Relaxed structures from a DFT study of Ag on Sb's site in Sb2S3 (Pnma)

They can include metastable forms and reference structures, such as a clean host or a free molecule. Learned potentials proposed many of the starting structures, and made any amorphous part.

A periodic cell (AgS72Sb47, charge +2), relaxed in r2SCAN+rVV10:
120
Lattice="0 11.4668 -11.2231 0 -11.4668 -11.2231 -11.522 0 -11.2231" pbc="T T T"
S -11.488 -0.579 -29.793
Sb -9.602 -1.157 -28.086
Sb -11.464 -4.582 -27.228
S -7.612 1.416 -26.967
S -11.484 -2.29 -26.272
S -7.671 -2.347 -26.135
Sb -9.612 2.615 -25.923
S -9.592 -5.232 -25.465
S -9.616 6.27 -25.519
S -9.607 0.545 -24.297
Sb -9.347 -3.107 -24.195
S -5.677 0.572 -24.153
Sb -5.601 -3.143 -23.962
S -11.515 -8.085 -23.469
S -7.693 3.444 -23.445
S -7.534 -4.245 -22.817
S -11.488 7.176 -22.72
S -7.711 7.171 -22.743
Sb -11.512 -10.285 -22.357
Sb -3.915 1.115 -22.4
Sb -7.751 1.204 -22.419
Sb -9.399 -7.052 -21.728
Sb -9.627 4.515 -21.726
Sb -5.881 4.562 -21.601
S -5.681 -1.47 -21.399
S -9.594 10.001 -21.368
S -9.634 -1.547 -21.326
S -1.859 -1.473 -21.346
S -9.613 2.269 -20.718
S -5.83 2.262 -20.702
S -9.637 -9.198 -20.605
S -1.712 2.324 -20.423
Sb -7.66 -2.575 -20.101
Sb -3.801 -2.572 -20.092
Sb -11.481 8.856 -20.131
Sb -7.652 8.898 -20.118
S -7.623 -6.279 -19.926
S -3.8 -6.25 -19.881
S -11.507 5.216 -19.945
S -7.721 5.208 -19.895
S -3.906 5.181 -19.895
Sb -11.492 -2.285 -19.788
S -7.577 -0.516 -18.609
S -3.793 -0.538 -18.591
S -7.671 10.943 -18.618
S -11.476 -0.229 -18.505
Sb -7.696 -8.275 -18.317
Ag -0.088 3.105 -18.326
Sb -7.725 3.187 -18.341
Sb -3.846 3.19 -18.266
S -9.688 -3.27 -18.037
S -5.693 -3.466 -17.788
S -1.898 -3.469 -17.757
S -5.797 8.01 -17.771
S -9.54 7.998 -17.747
S -9.56 -7.253 -17.143
S -5.718 -7.177 -17.077
S -1.905 -7.154 -17.102
S -9.613 4.318 -17.093
S -5.836 4.298 -17.078
S -2.073 4.288 -17.034
Sb -5.725 -1.149 -16.901
Sb -5.693 10.341 -16.934
Sb -1.863 -1.189 -16.791
Sb -9.522 -1.104 -16.782
Sb -3.765 -4.56 -16.068
Sb -7.609 6.907 -16.082
Sb -11.469 -4.597 -15.988
Sb -7.598 -4.608 -16.024
Sb -3.781 6.854 -16.005
S -0.011 1.486 -15.929
S -3.823 -10.035 -15.783
S -7.689 1.425 -15.774
S -3.885 1.409 -15.761
S -11.517 1.431 -15.703
S -3.728 9.205 -15.15
S -11.486 -2.254 -15.147
S -7.717 -2.292 -15.137
S -3.781 -2.333 -14.97
Sb -1.919 2.605 -14.655
Sb -5.722 -8.9 -14.57
Sb -5.774 2.535 -14.549
Sb -1.887 -8.969 -14.408
Sb -9.622 2.504 -14.415
S -5.82 -5.203 -14.306
S -5.588 6.266 -14.312
S -1.839 6.285 -14.287
S -1.873 -5.226 -14.249
S -1.917 0.525 -13.07
S -1.949 -10.977 -12.912
S -9.566 0.494 -12.913
S -5.812 0.566 -12.938
Sb -2.038 -3.151 -12.848
Sb -5.815 -3.143 -12.764
Sb -9.593 -3.15 -12.745
Sb -1.858 8.326 -12.713
S -3.81 3.447 -12.224
S -0.003 3.447 -12.245
S -3.756 -8.004 -12.064
S -7.709 3.461 -12.127
S -3.904 -4.264 -11.55
S 0 -4.42 -11.527
S -3.725 7.151 -11.5
Sb -0.004 1.107 -11.411
Sb -7.643 1.131 -11.152
Sb -3.803 1.197 -11.219
Sb -1.88 4.5 -10.503
Sb -2.103 -7.058 -10.386
Sb -5.63 4.578 -10.362
S -5.762 -1.464 -10.177
S -1.849 -1.514 -10.1
S -0.112 -4.623 -9.534
S -5.691 2.272 -9.483
S -1.903 2.27 -9.471
Sb -3.798 -2.583 -8.895
S -3.878 -0.51 -7.39
Sb 0.001 3.255 -7.176
Sb -3.801 3.187 -7.13
S -1.76 -3.258 -6.813
Sb -1.909 -1.115 -5.527

A periodic cell (AgS72Sb47, charge -4), relaxed in r2SCAN+rVV10:
120
Lattice="0 11.4668 -11.2231 0 -11.4668 -11.2231 -11.522 0 -11.2231" pbc="T T T"
Sb -9.593 -1.122 -28.134
S -7.667 1.453 -27.018
S -11.501 -2.254 -26.263
S -7.712 -2.247 -26.305
Sb -9.583 2.67 -25.914
S -9.612 -5.182 -25.559
S -9.593 6.242 -25.444
Sb -9.617 -3.032 -24.319
S -9.646 0.565 -24.341
S -5.77 0.525 -24.244
Sb -5.694 -3.074 -23.975
S -7.695 3.455 -23.488
S -11.482 -4.264 -22.881
S -7.739 -4.273 -22.835
S -7.672 7.213 -22.726
Sb -7.733 1.176 -22.511
Sb -3.886 1.139 -22.431
Sb -5.77 4.531 -21.72
Sb -9.608 4.564 -21.727
Sb -9.65 -6.872 -21.564
S -9.629 -1.356 -21.55
S -5.617 -1.395 -21.571
S -1.906 -1.415 -21.382
S -9.612 10.026 -21.337
S -9.614 2.288 -20.772
S -5.816 2.258 -20.755
S -9.627 -9.18 -20.678
S -1.924 2.288 -20.676
Sb -11.06 -3.216 -20.592
Sb -8.141 -3.102 -20.594
Sb -3.906 -2.535 -20.302
Sb -7.68 8.936 -20.078
S -3.828 -6.261 -19.971
S -11.52 5.191 -19.966
S -7.698 5.186 -19.957
S -7.695 -6.264 -19.913
S -3.869 5.194 -19.92
S -11.481 -0.608 -18.616
S -7.775 -0.604 -18.609
S -3.93 -0.521 -18.632
S -0.058 -0.474 -18.62
S -7.649 10.979 -18.599
Sb -7.738 3.19 -18.381
Sb -7.65 -8.251 -18.274
Sb -3.908 3.218 -18.284
Ag -0.022 3.514 -18.018
S -9.616 8.095 -17.88
S -5.798 -3.475 -17.761
S -1.943 -3.411 -17.801
S -5.754 8.046 -17.813
S -9.635 -3.482 -17.623
S -1.899 -7.149 -17.171
S -9.638 4.324 -17.155
S -5.665 -7.142 -17.146
S -5.883 4.326 -17.129
S -9.333 -7.103 -16.954
Sb -9.626 -1.051 -16.977
S -2.234 4.374 -16.964
Sb -5.939 -1.162 -16.923
Sb -2.055 -1.112 -16.936
Sb -5.602 10.308 -16.871
Sb -3.931 -4.518 -16.057
Sb -11.52 -4.554 -16.037
Sb -7.755 -4.564 -16.019
Sb -0.104 -4.523 -16.031
S -0.024 1.65 -15.998
Sb -7.599 6.936 -16.039
Sb -3.77 6.922 -16.03
S -3.827 -9.99 -15.77
S -3.874 1.446 -15.791
S -7.714 1.492 -15.739
S -3.856 -2.275 -15.034
S -3.866 9.206 -15.015
S -7.649 -2.312 -14.931
Sb -1.98 2.676 -14.689
Sb -5.721 -8.901 -14.475
Sb -1.92 -8.925 -14.422
Sb -9.628 2.538 -14.417
Sb -5.806 2.54 -14.417
S -1.893 -5.169 -14.277
S -5.839 6.276 -14.257
S -5.712 -5.238 -14.248
S -1.993 6.243 -14.236
S -1.914 0.572 -13.11
S -1.926 -10.956 -12.965
S -5.774 0.491 -12.994
Sb -5.82 -3.162 -12.865
S -9.619 0.522 -12.941
Sb -9.605 -3.165 -12.797
Sb -2.029 -3.04 -12.767
Sb -1.895 8.323 -12.849
S -3.885 -8.054 -12.263
S -7.658 3.402 -12.254
S -3.847 3.469 -12.251
S -0.007 3.481 -12.266
S -0.028 -8.036 -12.205
S -3.828 -4.274 -11.517
S -3.878 7.189 -11.512
S -0.026 7.215 -11.521
Sb -0.009 1.161 -11.398
Sb -3.781 1.133 -11.293
Sb -7.728 1.185 -11.172
Sb -0.051 -10.251 -11.118
Sb -5.718 4.519 -10.498
Sb -1.893 4.541 -10.532
Sb -1.917 -6.895 -10.38
S -2.118 -1.37 -10.4
S -5.797 -1.399 -10.144
S -5.742 2.278 -9.489
S -1.912 2.287 -9.531
Sb -3.796 -2.553 -9.142
Sb -0.015 8.935 -8.859
S -0.024 -6.26 -8.726
S -3.74 -0.555 -7.397
Sb -3.81 3.205 -7.212
Sb -0.007 3.188 -7.178
S -1.886 -3.51 -6.501
Sb -1.788 -1.149 -5.72
S -0.011 1.482 -4.517
S -0.046 -2.354 -3.703

A periodic cell (AgS72Sb47, charge -3, atomic moments summing to 0.5 μB), relaxed in r2SCAN+rVV10:
120
Lattice="0 11.4668 -11.2231 0 -11.4668 -11.2231 -11.522 0 -11.2231" pbc="T T T"
Ag -11.511 3.257 -29.292
Sb -9.568 -1.115 -28.096
S -7.65 1.452 -27.02
S -7.681 -2.253 -26.307
S -11.503 -2.209 -26.316
Sb -9.557 2.666 -25.903
S -9.636 -5.171 -25.518
S -9.589 6.249 -25.442
S -9.631 0.568 -24.333
S -5.771 0.494 -24.226
Sb -9.557 -3.112 -24.083
Sb -5.753 -3.176 -24.04
S -11.518 3.501 -23.498
S -7.68 3.474 -23.504
S -11.481 -4.183 -22.718
S -7.701 -4.225 -22.749
S -7.662 7.222 -22.744
Sb -11.501 1.191 -22.612
Sb -7.674 1.195 -22.552
Sb -11.498 -10.275 -22.382
Sb -3.784 1.192 -22.365
Sb -9.615 4.569 -21.746
Sb -5.736 4.554 -21.695
Sb -9.663 -6.857 -21.518
S -9.582 -1.353 -21.452
S -5.778 -1.41 -21.356
S -9.606 10.027 -21.358
S -1.958 -1.447 -21.342
S -9.61 2.318 -20.761
S -9.589 -9.187 -20.67
S -5.798 2.282 -20.746
S -1.939 2.264 -20.664
Sb -11.256 -2.84 -20.334
Sb -7.731 -2.525 -20.2
Sb -3.877 -2.528 -20.06
Sb -7.677 8.951 -20.08
S -3.842 -6.258 -19.972
S -7.684 5.216 -19.967
S -7.675 -6.237 -19.895
S -3.86 5.208 -19.902
S -11.45 -0.694 -18.6
S -7.754 -0.547 -18.57
S -3.89 -0.497 -18.567
S -0.007 -0.464 -18.615
S -7.636 10.986 -18.606
Sb -7.734 3.228 -18.409
Sb -7.621 -8.217 -18.26
Sb -3.906 3.236 -18.257
S -9.591 8.101 -17.869
S -5.788 -3.443 -17.803
S -1.927 -3.376 -17.844
S -5.769 8.032 -17.82
S -9.557 -3.538 -17.639
S -1.894 -7.147 -17.169
S -9.646 4.326 -17.168
S -5.633 -7.132 -17.114
S -5.891 4.341 -17.115
S -9.314 -7.074 -16.953
S -2.203 4.381 -16.975
Sb -9.631 -1.17 -16.856
Sb -1.909 -1.117 -16.866
Sb -5.647 10.299 -16.852
Sb -5.783 -1.212 -16.79
Sb -3.755 6.884 -16.067
Sb -7.623 6.952 -16.087
Sb -11.52 -4.59 -16.014
Sb -7.733 -4.607 -15.995
Sb -3.835 -4.552 -15.972
Sb -0.033 -4.512 -15.982
S -0.002 1.639 -16.005
S -3.808 -10.021 -15.759
S -7.724 1.46 -15.756
S -3.875 1.463 -15.792
S -3.848 -2.242 -15.077
S -3.841 9.188 -15.073
S -7.622 -2.331 -14.922
Sb -1.971 2.686 -14.688
Sb -5.711 -8.939 -14.453
Sb -9.626 2.516 -14.456
Sb -1.898 -8.953 -14.45
Sb -5.821 2.535 -14.425
S -1.886 -5.119 -14.259
S -5.818 6.258 -14.293
S -5.637 -5.253 -14.212
S -1.968 6.267 -14.247
S -1.887 0.583 -13.114
S -5.753 0.489 -13.007
S -1.904 -10.954 -12.943
S -9.621 0.518 -12.947
Sb -5.781 -3.164 -12.841
Sb -9.599 -3.145 -12.776
Sb -1.942 8.317 -12.761
Sb -1.965 -2.987 -12.632
S -7.669 3.411 -12.251
S -3.849 3.476 -12.288
S -3.846 -8.06 -12.237
S -0.005 -8.031 -12.18
S -3.779 -4.258 -11.478
S -3.88 7.2 -11.505
S -0.029 7.216 -11.514
Sb -3.782 1.158 -11.331
Sb -7.696 1.208 -11.144
Sb -5.772 4.543 -10.485
Sb -1.922 4.55 -10.532
Sb -1.857 -6.892 -10.328
S -2.071 -1.37 -10.336
S -5.766 -1.405 -10.152
S -5.743 2.283 -9.517
S -1.917 2.3 -9.539
Sb -3.815 -2.55 -9.069
S -0.008 5.22 -8.758
Sb -0.007 8.939 -8.839
S -0.009 -6.359 -8.628
S -3.749 -0.56 -7.382
Sb -3.797 3.218 -7.197
Sb -0.004 3.212 -7.23
S -1.879 -3.54 -6.536
Sb -1.845 -1.214 -5.667
S -0.003 1.438 -4.549
S -0.011 -2.343 -3.776

A periodic cell (AgS72Sb47, charge +1, atomic moments summing to 0.7 μB), relaxed in r2SCAN+rVV10:
120
Lattice="0 11.4668 -11.2231 0 -11.4668 -11.2231 -11.522 0 -11.2231" pbc="T T T"
S -11.5 -0.488 -29.868
Ag -11.27 3.028 -29.115
Sb -9.593 -1.156 -28.109
Sb -11.509 -4.526 -27.324
S -11.406 1.526 -27.149
S -7.536 1.413 -27.033
S -11.504 -2.255 -26.357
S -7.674 -2.289 -26.347
Sb -9.495 2.582 -25.857
S -9.609 -5.213 -25.583
S -9.56 6.246 -25.537
S -9.56 0.493 -24.354
S -5.66 0.523 -24.231
Sb -9.601 -3.223 -24.006
Sb -5.776 -3.232 -24.035
S -7.652 3.39 -23.532
S -11.481 -8.04 -23.37
S -11.509 -4.335 -22.757
S -7.702 -4.34 -22.757
S -11.498 7.171 -22.775
S -7.635 7.185 -22.776
Sb -11.494 1.118 -22.58
Sb -7.671 1.091 -22.608
Sb -11.464 -10.297 -22.374
Sb -3.752 1.131 -22.388
Sb -5.878 4.54 -21.784
Sb -9.485 -7.064 -21.671
Sb -9.61 4.538 -21.744
S -9.611 -1.454 -21.412
S -5.784 -1.463 -21.404
S -1.923 -1.466 -21.41
S -9.566 10.008 -21.405
S -9.64 2.244 -20.838
S -5.821 2.286 -20.731
S -1.945 2.238 -20.608
S -9.661 -9.212 -20.53
Sb -11.514 -2.54 -20.148
Sb -7.675 -2.549 -20.128
Sb -3.844 -2.541 -20.119
Sb -11.511 8.932 -20.121
Sb -7.645 8.926 -20.142
S -11.519 5.171 -20.021
S -7.762 5.18 -20.006
S -4.007 5.184 -20.001
S -7.515 -6.305 -19.918
S -11.504 -0.548 -18.593
S -7.697 -0.537 -18.604
S -3.844 -0.498 -18.63
Sb -4.015 3.085 -18.621
S -7.632 10.946 -18.628
Sb -7.779 3.146 -18.451
Sb -11.512 3.178 -18.462
Sb -7.518 -8.32 -18.29
S -5.748 -3.424 -17.866
S -1.905 -3.383 -17.884
S -5.732 8.011 -17.856
S -9.582 8.05 -17.891
S -9.584 -3.484 -17.802
S -1.954 4.415 -17.514
S -1.846 -7.161 -17.164
S -9.651 4.299 -17.189
S -5.871 4.251 -17.247
S -5.573 -7.178 -17.114
S -9.232 -7.142 -17.057
Sb -1.893 -1.13 -16.886
Sb -5.759 10.273 -16.858
Sb -9.568 -1.204 -16.838
Sb -5.742 -1.175 -16.85
Sb -11.495 -4.576 -16.051
Sb -7.689 -4.573 -16.08
Sb -3.833 -4.533 -16.08
Sb -7.679 6.913 -16.103
Sb -3.832 6.904 -16.085
S -3.737 -10.039 -15.788
S -11.503 1.404 -15.758
S -7.747 1.434 -15.841
S -3.899 1.584 -15.832
S -11.511 -2.327 -15.057
S -7.646 -2.291 -15.075
S -3.812 -2.259 -15.115
S -3.839 9.147 -15.07
Sb -5.82 2.608 -14.65
Sb -5.668 -8.937 -14.543
Sb -1.855 -8.949 -14.471
Sb -9.629 2.525 -14.513
S -1.891 -5.203 -14.355
Sb -1.93 2.572 -14.374
S -5.779 6.229 -14.353
S -5.7 -5.222 -14.325
S -1.924 6.213 -14.322
S -1.881 0.453 -13.161
S -5.889 0.624 -13.012
S -1.878 -10.944 -12.932
S -9.588 0.532 -12.941
Sb -9.579 -3.181 -12.807
Sb -5.72 -3.201 -12.823
Sb -1.888 -3.218 -12.786
Sb -1.921 8.245 -12.802
S -3.769 3.396 -12.406
S -0.002 3.384 -12.381
S -3.754 -8.016 -12.129
S -7.794 3.52 -12.075
S -3.794 -4.307 -11.53
S -3.859 7.159 -11.543
Sb -3.86 1.172 -11.308
Sb -7.68 1.154 -11.189
Sb -1.878 4.513 -10.578
Sb -2.047 -6.97 -10.357
Sb -5.667 4.614 -10.356
S -5.714 -1.427 -10.192
S -1.879 -1.433 -10.195
S -1.89 2.237 -9.625
S -5.623 2.252 -9.589
Sb -3.807 -2.518 -8.919
S -3.736 5.173 -8.725
S -0.751 -6.395 -7.807
S -3.798 -0.519 -7.381
Sb -3.726 3.152 -7.141
S -1.906 -3.446 -6.586
Sb -1.909 -1.179 -5.626

A periodic cell (AgS72Sb47, charge +2), relaxed in r2SCAN+rVV10:
120
Lattice="0 11.4668 -11.2231 0 -11.4668 -11.2231 -11.522 0 -11.2231" pbc="T T T"
S -11.51 -0.489 -29.865
Ag -11.299 3.294 -28.85
Sb -9.599 -1.158 -28.124
Sb -11.514 -4.53 -27.32
S -11.272 1.598 -27.174
S -7.492 1.437 -27.044
S -7.669 -2.299 -26.363
S -11.507 -2.262 -26.348
Sb -9.43 2.586 -25.782
S -9.605 -5.222 -25.596
S -9.566 6.252 -25.503
S -9.53 0.495 -24.363
S -5.631 0.548 -24.218
Sb -9.603 -3.234 -24.031
Sb -5.771 -3.23 -24.036
S -11.516 3.374 -23.622
S -7.62 3.405 -23.501
S -11.491 -8.032 -23.335
S -11.504 -4.341 -22.764
S -7.692 -4.341 -22.773
S -11.512 7.178 -22.768
S -7.638 7.191 -22.754
Sb -7.678 1.099 -22.603
Sb -3.732 1.129 -22.395
Sb -11.458 -10.298 -22.333
Sb -9.606 4.531 -21.758
Sb -9.5 -7.06 -21.712
Sb -5.875 4.574 -21.729
S -9.604 -1.452 -21.43
S -5.79 -1.454 -21.41
S -1.943 -1.467 -21.397
S -9.572 10.005 -21.395
S -9.646 2.238 -20.849
S -5.833 2.301 -20.695
S -9.645 -9.197 -20.55
S -1.933 2.251 -20.573
Sb -11.507 -2.539 -20.165
Sb -7.682 -2.549 -20.149
Sb -3.856 -2.548 -20.13
Sb -11.515 8.926 -20.1
Sb -7.646 8.923 -20.136
S -7.789 5.177 -19.988
S -3.998 5.169 -19.957
S -7.471 -6.304 -19.94
Sb -4.064 3.008 -18.681
S -11.497 -0.554 -18.6
S -7.702 -0.547 -18.607
S -3.863 -0.515 -18.613
S -7.629 10.947 -18.625
Sb -7.812 3.126 -18.448
Sb -7.478 -8.334 -18.346
S -1.92 -3.382 -17.879
S -9.585 8.046 -17.905
S -5.72 8 -17.859
S -9.583 -3.491 -17.78
S -5.781 -3.449 -17.828
S -2.01 4.37 -17.462
S -5.895 4.203 -17.252
S -1.852 -7.17 -17.162
S -9.682 4.295 -17.186
S -5.564 -7.19 -17.138
S -9.163 -7.078 -17.113
Sb -9.574 -1.195 -16.855
Sb -1.905 -1.132 -16.876
Sb -5.759 10.264 -16.854
Sb -5.753 -1.185 -16.83
Sb -3.845 -4.539 -16.088
Sb -7.663 6.905 -16.124
Sb -3.82 6.898 -16.075
Sb -7.711 -4.565 -16.042
Sb -11.497 -4.543 -16.02
S -3.722 -10.055 -15.798
S -11.52 1.39 -15.764
S -7.788 1.413 -15.847
S -3.922 1.585 -15.815
S -7.656 -2.297 -15.051
S -3.818 -2.267 -15.118
S -3.829 9.144 -15.081
S -11.519 -2.304 -15.029
Sb -5.854 2.613 -14.682
Sb -5.637 -8.931 -14.563
Sb -1.858 -8.952 -14.492
Sb -9.641 2.52 -14.531
S -1.896 -5.217 -14.356
S -5.762 6.226 -14.367
S -5.723 -5.226 -14.328
Sb -1.999 2.611 -14.306
S -1.942 6.221 -14.303
S -1.864 0.447 -13.182
S -5.915 0.605 -13.04
S -1.879 -10.932 -12.918
S -9.612 0.543 -12.927
Sb -9.586 -3.163 -12.783
Sb -5.722 -3.203 -12.798
Sb -1.883 -3.232 -12.793
Sb -1.932 8.26 -12.788
S -3.765 3.359 -12.469
S -3.746 -7.989 -12.096
S -7.798 3.513 -12.094
S -3.793 -4.328 -11.529
S -3.868 7.164 -11.528
Sb -3.895 1.129 -11.352
Sb 0 1.122 -11.339
Sb -7.68 1.145 -11.207
Sb -1.859 4.525 -10.552
Sb -2.056 -6.994 -10.39
Sb -5.67 4.611 -10.374
S -5.702 -1.436 -10.191
S -1.872 -1.439 -10.202
S -1.899 2.218 -9.665
S -5.6 2.244 -9.619
Sb -3.799 -2.521 -8.913
S -0.009 5.158 -8.8
S -3.722 5.159 -8.734
S -0.765 -6.33 -7.646
S -3.791 -0.52 -7.385
Sb -3.714 3.136 -7.153
Sb -0.004 3.16 -7.225
S -1.889 -3.442 -6.582
Sb -1.917 -1.175 -5.625

A periodic cell (AgS36Sb23, charge +2), relaxed in r2SCAN+rVV10 with forces of up to 0.12 eV/Å left:
60
Lattice="0 0 -11.2231 0 -11.4668 0 -11.522 0 0" pbc="T T T"
S -11.498 -4.338 -11.098
Sb -9.474 -6.88 -10.593
Sb -2.005 -6.874 -10.62
Sb -5.746 -6.872 -10.444
S -5.777 -1.412 -10.21
S -9.555 -1.343 -10.106
S -1.963 -1.339 -10.101
S -5.751 -9.171 -9.52
S -0.006 -5.515 -9.367
S -9.782 -8.998 -9.272
S -1.742 -9.013 -9.303
Sb -7.692 -2.518 -8.937
Sb -3.841 -2.513 -8.948
Sb 0 -2.393 -8.855
S -3.853 -6.218 -8.757
S -7.649 -6.237 -8.729
Ag -11.508 -8.201 -7.706
Sb -3.731 -8.256 -7.252
S -7.613 -0.531 -7.338
S -3.902 -0.524 -7.346
S -11.513 -0.407 -7.264
Sb -7.729 -8.298 -7.241
S -9.556 -3.437 -6.602
S -1.944 -3.435 -6.608
S -5.74 -3.496 -6.398
S -1.687 -7.254 -6.212
S -9.788 -7.393 -6.118
S -5.737 -7.183 -5.9
Sb -5.753 -1.112 -5.721
Sb -9.649 -1.197 -5.557
Sb -1.859 -1.191 -5.569
Sb -11.514 -4.63 -4.974
Sb -7.657 -4.658 -4.813
Sb -3.824 -4.645 -4.801
S -7.656 -10.021 -4.589
S -3.859 -10.023 -4.575
S -0.013 -10.118 -4.535
S -11.516 -2.341 -3.943
S -7.834 -2.446 -3.634
S -3.67 -2.429 -3.637
Sb -5.756 -8.779 -3.526
Sb -9.647 -8.963 -3.373
Sb -1.878 -8.975 -3.315
S -9.671 -5.382 -3.105
S -1.811 -5.364 -3.094
S -5.735 -5.231 -3.079
S -9.568 -10.982 -1.802
S -1.948 -10.973 -1.758
S -5.754 -10.907 -1.762
Sb -9.485 -3.341 -1.728
Sb -2 -3.309 -1.735
Sb -5.73 -3.15 -1.597
S -11.511 -8.043 -1.063
S -7.712 -8.035 -1.011
S -3.812 -8.037 -0.99
S -7.629 -4.27 -0.331
S -3.832 -4.257 -0.32
Sb -11.519 -10.305 -0.097
Sb -7.616 -10.328 -0.113
Sb -3.929 -10.309 -0.037

A periodic cell (AgS36Sb23, charge +2), relaxed in r2SCAN+rVV10:
60
Lattice="0 0 -11.2231 0 -11.4668 0 -11.522 0 0" pbc="T T T"
Sb -3.797 -10.32 -11.153
Sb -1.843 -7.107 -10.601
Sb -9.208 -6.628 -10.636
Sb -5.559 -6.886 -10.424
S -9.67 -1.416 -10.153
S -5.844 -1.445 -10.189
S -1.981 -1.446 -10.198
S -1.908 -9.368 -9.617
S -5.701 -9.229 -9.57
S -10.137 -8.559 -9.184
Sb -3.917 -2.558 -8.951
Sb -7.739 -2.551 -8.9
Sb -0.052 -2.532 -8.944
S -3.725 -6.346 -8.731
S -7.525 -6.24 -8.744
S -11.305 -6.953 -8.584
S -7.724 -0.559 -7.356
S -3.867 -0.572 -7.392
S -0.057 -0.54 -7.373
Sb -3.785 -8.375 -7.2
Sb -7.708 -8.338 -7.233
S -9.615 -3.47 -6.57
S -5.791 -3.499 -6.621
S -1.99 -3.49 -6.569
Ag -11.483 -7.796 -6.295
S -5.742 -7.301 -6.019
S -9.221 -7.055 -5.795
S -2.24 -7.121 -5.75
Sb -1.955 -1.189 -5.683
Sb -9.613 -1.187 -5.612
Sb -5.796 -1.236 -5.609
Sb -3.844 -4.595 -4.852
Sb -7.74 -4.547 -4.871
Sb -0.031 -4.552 -4.805
S -7.675 -10.031 -4.687
S -11.501 -9.656 -4.714
S -3.875 -10.123 -4.49
S -7.713 -2.277 -3.869
S -3.924 -2.34 -3.815
S -0.04 -2.306 -3.823
Sb -5.781 -8.896 -3.512
Sb -9.505 -8.804 -3.335
Sb -1.997 -8.814 -3.26
S -5.821 -5.296 -3.117
S -9.613 -5.183 -3.089
S -1.948 -5.218 -3.087
S -9.577 -10.944 -1.987
S -1.829 -10.976 -1.888
S -5.885 -10.894 -1.81
Sb -5.738 -3.28 -1.649
Sb -9.637 -3.164 -1.556
Sb -1.934 -3.18 -1.574
S -11.486 -8.025 -1.145
S -3.754 -8.027 -0.991
S -7.7 -7.938 -0.979
S -7.732 -4.317 -0.279
S -3.837 -4.343 -0.323
S -0.02 -4.277 -0.31
Sb -7.668 -10.319 -0.219
Sb -0.012 -10.328 -0.248

A periodic cell (AgS36Sb23, charge -4), relaxed in r2SCAN+rVV10 with forces of up to 0.13 eV/Å left:
60
Lattice="0 0 -11.2231 0 -11.4668 0 -11.522 0 0" pbc="T T T"
Sb -3.709 -10.282 -11.204
Sb -5.755 -7.023 -10.473
Sb -9.669 -6.987 -10.368
Sb -1.829 -6.824 -10.422
S -9.611 -1.516 -10.174
S -5.845 -1.538 -10.156
S -1.935 -1.443 -10.216
S -1.914 -9.247 -9.578
S -9.59 -9.293 -9.542
S -5.739 -9.289 -9.541
Sb -3.806 -2.701 -8.964
Sb -0.062 -2.662 -8.959
S -7.684 -6.357 -8.68
S -0.002 -6.445 -8.681
S -3.816 -6.323 -8.707
Sb -7.71 -2.653 -8.727
S -3.808 -0.561 -7.503
S -0.05 -0.56 -7.51
S -7.733 -0.513 -7.481
Sb -7.669 -8.335 -7.061
Sb -3.772 -8.282 -7.063
S -5.746 -3.402 -6.788
Ag -0.046 -8.024 -6.698
S -9.675 -3.436 -6.708
S -1.925 -3.482 -6.583
S -5.735 -7.228 -5.922
S -9.302 -7.158 -5.713
S -2.226 -7.06 -5.664
Sb -9.64 -1.161 -5.708
Sb -5.747 -1.181 -5.696
Sb -1.969 -1.169 -5.72
S -0.004 -9.884 -4.775
Sb -7.678 -4.609 -4.779
Sb -11.494 -4.486 -4.721
Sb -3.868 -4.531 -4.73
S -7.698 -10.081 -4.586
S -3.827 -10.079 -4.567
S -7.679 -2.185 -4.131
S -3.911 -2.164 -3.958
S -11.508 -2.19 -3.898
Sb -9.578 -8.862 -3.438
Sb -1.946 -8.897 -3.362
Sb -5.762 -8.985 -3.212
S -1.963 -5.129 -3.055
S -9.498 -5.039 -3.053
S -5.855 -5.096 -3.048
S -9.619 -10.975 -1.87
S -5.771 -11.037 -1.826
S -1.87 -10.968 -1.842
Sb -1.936 -3.177 -1.307
Sb -9.214 -2.859 -1.323
Sb -6.203 -2.887 -1.255
S -7.634 -8.104 -1.083
S -3.865 -8.079 -1.109
S -11.496 -8.024 -1.042
S -0.076 -4.341 -0.236
Sb -7.721 -10.379 -0.107
Sb -11.513 -10.293 -0.066
S -7.725 -4.479 -0.09
S -3.696 -4.355 -0.085
